Calculated properties

According to r2SCAN+rVV10, Pb$_2$CdI$_6$ [P$\bar{3}$m1] has a computed band gap E$_g$ of 2.33 eV. According to r2SCAN, Ac$_2$Cu$_2$O$_5$ [Cmcm] has a mass density of 9.00 g/cm³, a formation energy with respect to competing phases of 8 meV per atom and a cohesion energy of 5.56 eV per atom. According to r2SCAN, Mn4N3 [Pm-3m] has a formation enthalpy of -0.53 eV per atom. At the r2SCAN+rVV10 level, Ba$_3$Sb$_2$ (tribarium diantimonide) [R$\bar{3}$c] shows a net magnetization of 0.00 μB per atom. At the r2SCAN level, Y$_5$Ni$_2$Sb [I4/mcm] shows a net magnetization of 0.00 μB per atom. According to r2SCAN+rVV10, NiI$_2$ (nickel diiodide) [Pnnm] has a formation enthalpy of -0.25 eV per atom. Measurements on NiI2 (R-3m) find a formation enthalpy of -96.42 kJ/mol (298.15 K, value selected in a critical review of measurements). According to PBE, FePtSb [F$\bar{4}$3m] has a formation enthalpy of -0.10 eV per atom. At the r2SCAN level, Li$_2$Th$_2$Co$_{15}$ [R$\bar{3}$m] shows a net magnetization of 1.23 μB per atom. At the r2SCAN+U level, Li$_2$Co$_3$F$_{12}$ [P1] shows a V/N of 10.5 Å³/atom. According to PBE, SiTe (silicon monotelluride) [R3m] has a formation enthalpy of 0.20 eV per atom. According to r2SCAN+U, with Eu²⁺ and U = 5 eV, EuNiIr [Cmcm] has a lowest-lying empty 4f level position calculated with r2SCAN + Hubbard U of 8.6 eV and an uppermost filled 4f level position calculated with r2SCAN + Hubbard U of -0.9 eV. According to the learned potential PET-OMATPES, at its own relaxed structure and not DFT's, Na$_2$Ba$_2$FeO$_2$S$_2$ [I4/mmm] has a V$_0$ (MLIP-relaxed structure) of 20.08 Å³/atom, a MLIP formation energy (MLIP-relaxed structures) of -1.882 eV per atom and an energy relative to competing phases from a machine-learning potential at its own optimized geometries of 82 meV per atom. According to r2SCAN, In$_2$GeP$_2$ [Imm2] has a V/N of 25.2 Å³/atom. At the r2SCAN level, Sr$_2$Ir$_3$Zn$_{14}$ [R$\bar{3}$m] shows a formation enthalpy of -0.31 eV per atom. At the HSE06 level, RbCuGeS$_3$ [P222$_1$] shows a computed band gap E$_g$ of 2.23 eV. According to r2SCAN, CsMgI3 [Pm-3m] has a mass density of 4.41 g/cm³, a formation energy with respect to competing phases of 50 meV per atom and a cohesion energy of 2.66 eV per atom. At the r2SCAN+U level, Pb$_2$MnF$_6$ [Imm2] shows a V/N of 15.1 Å³/atom. According to HSE06, Li4Ba3As4 [Immm] has a computed smallest direct band-gap energy E$_g$,dir of 0.66 eV, a mass density of 4.62 g/cm³ and a formation energy with respect to competing phases of -4 meV per atom. According to r2SCAN, TlAgW2O8 [P2] has a net magnetization of 0.00 μB per atom. According to r2SCAN, Nb$_4$Hg [R$\bar{3}$m] has a V/N of 18.6 Å³/atom. According to DD-r2SCANH with spin-orbit coupling, Sr(OH)F (strontium hydroxide fluoride) [Cm] has a computed band gap E$_g$ of 9.49 eV. At the PBE level, MnPCl8 [I-4] shows a V/N of 40.6 Å³/atom. According to optB86b-vdW, YBiTe$_3$ [R3m] has a V/N of 34.0 Å³/atom. At the HSE06 level, Cs$_2$SrScBr$_6$ [P$\bar{6}$m2] shows a computed band gap E$_g$ of 1.32 eV.